Simulation summary

GGA-PBEsol predicts that InTi3 (I4/mmm) (+1% uniaxial strain along [001]) has a DOS within ~0.2 eV of E_F of 0.953 states/eV per atom, a mean Fermi velocity ⟨v_F⟩ of 2.419 10⁵ m/s, a strain energy of 0.746 meV per atom and a tension-positive uniaxial stress of 1.271 GPa.

r²SCAN predicts that Ba2Zn3Ga (Pmm2) (remark: doubtful: it relaxed to a cell whose proportions differ from the given one's by over 8%) has a DOS within ~0.2 eV of E_F of 0.883 states/eV per atom.

r²SCAN predicts that GaNi4Ti (F-43m) (on the lattice of ZrNi4Ga) has a DOS within ~0.2 eV of E_F of 0.885 states/eV per atom, a ħω_p (directional average) of 2.955 eV and a direction-averaged ρλ of 14.76 10⁻¹⁶ Ω m².

vdW-DF3-opt2 predicts that Ba2SrIn (P4mm) has a DOS within ~0.2 eV of E_F of 1.242 states/eV per atom and a mean Fermi velocity ⟨v_F⟩ of 2.609 10⁵ m/s.

vdW-DF-cx predicts that VSTe (R-3m) has a DOS within ~0.2 eV of E_F of 0.844 states/eV per atom, a DOS spin polarization near E_F of 66.31 % and a highest spin moment of any atom of 1.238 μB.

r²SCAN+rVV10 predicts that VZr2B4 (Immm) (+2.4% biaxial strain in the (001) plane, other dimensions held) has a DOS within ~0.2 eV of E_F of 0.473 states/eV per atom, a strain energy of 18.68 meV per atom and a mean in-plane stress σ_∥ (positive = tensile) of 10.89 GPa.

HSE predicts that InTi2N (R-3m) (on the lattice of Hf2InN) has a DOS within ~0.2 eV of E_F of 0.462 states/eV per atom and a mean Fermi velocity ⟨v_F⟩ of 3.652 10⁵ m/s.

rev-vdW-DF2 predicts that MoTaGe2Si2 (Amm2) has a DOS within ~0.2 eV of E_F of 0.288 states/eV per atom.

r²SCAN predicts that MnFe2Si3 (Cmmm) (on the lattice of MnFe2Ge3) has a DOS within ~0.2 eV of E_F of 0.473 states/eV per atom, a DOS spin polarization near E_F of 19.04 % and a highest spin moment of any atom of 2.700 μB.

HSE predicts that SnAs (P63/mmc) (on the lattice of AlAs) has a DOS within ~0.2 eV of E_F of 0.230 states/eV per atom and a mean Fermi velocity ⟨v_F⟩ of 11.85 10⁵ m/s.

r²SCAN gives AgMgSr4 (P4/mmm) (on the lattice of Ca4MgAg) a DOS within ~0.2 eV of E_F of 0.882 states/eV per atom, a ħω_p (directional average) of 3.684 eV, a free-carrier plasma energy in the ab plane of 3.721 eV, a bare c-axis plasma frequency ω_p,c of 3.608 eV, a direction-averaged ρλ of 16.94 10⁻¹⁶ Ω m² and a product of resistivity and electron mean free path in the ab plane of 16.01 10⁻¹⁶ Ω m².

HSE predicts that PbSi3C3Sn (Pm) (+1% biaxial strain in the (001) plane) has a DOS within ~0.2 eV of E_F of 0.230 states/eV per atom, a strain energy of 2.323 meV per atom and a mean in-plane stress σ_∥ (positive = tensile) of 2.453 GPa.

DFT-LDA predicts that SnPbGe2Te6 (P312) (-1% biaxial strain in the (0001) plane) has a DOS within ~0.2 eV of E_F of 0.363 states/eV per atom, a strain energy of 1.246 meV per atom and a mean in-plane stress σ_∥ (positive = tensile) of -0.708 GPa.

GGA-PBEsol predicts that VNb2TaC4 (Pmm2) (on the lattice of TiNb2TaC4) has a DOS within ~0.2 eV of E_F of 0.431 states/eV per atom.

SCAN predicts that FeTi2B6 (R-3m) has a DOS within ~0.2 eV of E_F of 0.325 states/eV per atom, a DOS spin polarization near E_F of 50.00 % and a highest spin moment of any atom of 3.092 μB.

DFT-LDA predicts that Nb2TiB6 (R-3m) has a DOS within ~0.2 eV of E_F of 0.248 states/eV per atom.

r²SCAN gives Sn4Ga2Co2SrBa (Amm2) (on the lattice of BaSrPt2Ga2Sn4) a DOS within ~0.2 eV of E_F of 0.640 states/eV per atom.

DFT-LDA predicts that NiGe (P4/nmm) (on the lattice of NiSi) has a DOS within ~0.2 eV of E_F of 0.272 states/eV per atom and a mean Fermi velocity ⟨v_F⟩ of 6.644 10⁵ m/s.

DFT-LDA gives face-centered cubic Ir (-2.25% uniaxial strain along [111], other dimensions held) a DOS within ~0.2 eV of E_F of 0.877 states/eV per atom, a mean Fermi velocity ⟨v_F⟩ of 8.161 10⁵ m/s, a ħω_p (directional average) of 11.01 eV, a free-carrier plasma energy in the ab plane of 11.03 eV, a bare c-axis plasma frequency ω_p,c of 10.96 eV and a direction-averaged ρλ of 3.629 10⁻¹⁶ Ω m². As measured, Ir (Fm-3m) has a product of resistivity and mean free path of 3.8 10⁻¹⁶ Ω m² (film, 295 K, by Fuchs' model, Fuchs-Sondheimer fit of resistivity against thickness).

LDA (VWN) predicts that NbHf2Sb (P4/mmm) has a DOS within ~0.2 eV of E_F of 0.637 states/eV per atom and a mean Fermi velocity ⟨v_F⟩ of 4.263 10⁵ m/s.

AM05 predicts that VTiSi (P4/nmm) (-2% uniaxial strain along [100]) has a DOS within ~0.2 eV of E_F of 0.524 states/eV per atom, a strain energy of -0.646 meV per atom and a tension-positive uniaxial stress of 0.814 GPa.

HSE gives TiWTa2C4 (Cmmm) a DOS within ~0.2 eV of E_F of 0.249 states/eV per atom.

r²SCAN gives Al6CuAg2 (P-3m1) a DOS within ~0.2 eV of E_F of 0.260 states/eV per atom.

GGA-PBEsol gives Al2Mg6Ba (P4/mmm) a DOS within ~0.2 eV of E_F of 0.417 states/eV per atom, a Hill shear modulus of 25.98 GPa, a Hill Young's modulus E_H of 63.60 GPa, an elastic stiffness coefficient c11 of 75.68 GPa, an elastic stiffness coefficient c12 of 12.57 GPa and an elastic stiffness coefficient c13 of 29.16 GPa.